Crystal & Symmetry & Method & Calculated band gap [eV] & measured \\
\hline
Cd$_4$In$_5$Ga$_3$S$_{16}$ & R-3m, No. 166 & r2SCAN & 1.7 & - \\
Ba$_8$B$_{12}$S$_7$ & P4/mmm, No. 123 & HSE06 & 0.8 & - \\
V$_3$(PO$_4$)$_2$ & P2$_1$/c, No. 14 & r2SCAN+U & 2.9 & - \\
Th4Co5AlSi14 & I4 & r2SCAN & 0.0 & - \\
CsNaSe & P4/nmm, No. 129 & r2SCAN+rVV10 & 2.7 & - \\
Sr2ZrGeO6 & I4/m & HSE06 & 6.0 & - \\
(NO$_2$)$_8$(PBrF$_5$)(PF$_6$)$_7$ & Cmm2, No. 35 & HSE06+D3 & 2.8 & - \\
SrTa$_6$O$_{16}$ & Amm2, No. 38 & HSE06 & 3.9 & - \\
Cu$_3$Si$_2$ & R-3m, No. 166 & r2SCAN & 0.0 & - \\
Ta$_4$C$_3$N & Pm-3m, No. 221 & r2SCAN & 0.0 & - \\
Cs2NaTlF6 & Fm-3m & r2SCAN+rVV10 & 4.4 & - \\
GeAs & C2/m, No. 12 & r2SCANh & 1.6 & GeAs (monoclinic layered, C2/m): band gap = 0.8 eV (single crystal, 77 K, scanning tunnelling spectroscopy) \\